## Nb in Im-3m
GGA-PBEsol results
volume: 17 Å^3/atom
experiment: volume = 18.07 Å³/atom (diffraction)

## BaSnGe3O9 in P-6c2, +1.2% biaxial strain in the (10-10) plane
MACE-MPA-0 (machine-learned potential) results
volume: 16 Å^3/atom
experiment: unstrained BaSnGe3O9 (P-6c2): volume = 15.04 Å³/atom (diffraction)

## ordered CuScS$_{1.5}$Se$_{0.5}$ in C2, under 1.5 GPa pressure
PET-MAD-S 1.6 (machine-learned potential) results
volume: 21 Å^3/atom

## VTi$_3$Si$_8$ in Amm2, (001) plane strained biaxially by -2.4%
PET-OMat-S (machine-learned potential) results
volume: 14 Å^3/atom

## ordered ZnTe$_{0.25}$S$_{0.25}$Se$_{0.5}$ in P3m1, (0001) plane strained biaxially by -2%
r²SCAN results
volume: 23 Å^3/atom

## Sn$_6$O in P$\bar{3}$1m
CHGNet 0.3.0 (machine-learned potential) results
volume: 25 Å^3/atom

## β-GaS in P63/mmc, +2% biaxial strain in the (0001) plane
PBE+D3(BJ) results
volume: 22 Å^3/atom
experiment: unstrained GaS (P63/mmc): volume = 21.57 Å³/atom (diffraction)

## RbKSn2O3 in R-3m, -0.5% biaxial strain in the (0001) plane
GGA-PBEsol results
volume: 22 Å^3/atom